First-principles data

According to EAM (force field), CoNiAl (space group P3m1) (remark: doubtful: it relaxed to a cell whose proportions differ from the given one's by over 8%) has an atomic volume of 13 Å^3/atom.

In experiments on Ta (P-421m), the volume is 18.41 Å³/atom (diffraction). According to EAM (force field), hcp Ta (remark: doubtful: it relaxed to a cell whose proportions differ from the given one's by over 8%) has an atomic volume of 18 Å^3/atom.

At the LAK level, InBN2 (space group P-4m2) shows an atomic volume of 10 Å^3/atom.

At the vdW-DF level, MgGe2Br6 (space group P-3m1, #164) shows an atomic volume of 31 Å^3/atom.

According to GFN1-xTB (tight binding), TiMo2SnS8 (space group C2/m, #12) (remark: doubtful: it relaxed to a cell whose proportions differ from the given one's by over 8%) has an atomic volume of 19 Å^3/atom.

According to PBE+D3(BJ), ordered Hg0.5Cd0.5Te (space group R3m, #160) has an atomic volume of 35 Å^3/atom.

At the PBEsol level, Ge2SeTe (space group R-3m) (at 0.5 GPa) shows an atomic volume of 23 Å^3/atom.

At the PBEsol level, In6AlAs4Sb3 (space group R3m, #160) ((0001)-plane biaxial strain: +1%) shows an atomic volume of 31 Å^3/atom.

At the MACE-MPA-0 (machine-learned potential) level, MgTi4O8 (space group R-3m, #166) ((0001)-plane biaxial strain: +1.5%) shows an atomic volume of 12 Å^3/atom.

According to MACE-MPA-0 (machine-learned potential), ordered Sn0.2Si0.8C (space group P3m1, #156) (under uniaxial strain of -2% in the [0001] direction) has an atomic volume of 11 Å^3/atom.

At the RPBE level, MnAg (space group Pm-3m, #221) (remark: not the ground state) shows an atomic volume of 17 Å^3/atom.

According to PET-OMAD-S+D3(BJ) (machine-learned potential), BiSb5Te6 (space group P3m1, #156) ((0001)-plane biaxial strain: +2.4%) has an atomic volume of 30 Å^3/atom.

At the PW91 level, CuAu-ordered GaAs0.5P0.5 ((001)-plane biaxial strain: -1.5%) shows an atomic volume of 22 Å^3/atom.

At the PBEsol level, MgLi2 (space group Fd-3m, #227) ((001)-plane biaxial strain: +1%) shows an atomic volume of 20 Å^3/atom.

Measurements on Ca3SiO (Pnma) find a volume of 20.98 Å³/atom (diffraction). According to PBE, Ca3SiO (space group Imma, #74) has an atomic volume of 21 Å^3/atom.

In experiments on LaH2 (Fm-3m), the volume is 15.17 Å³/atom (diffraction). At the PW91 level, fluorite-type LaH2 shows an atomic volume of 15 Å^3/atom.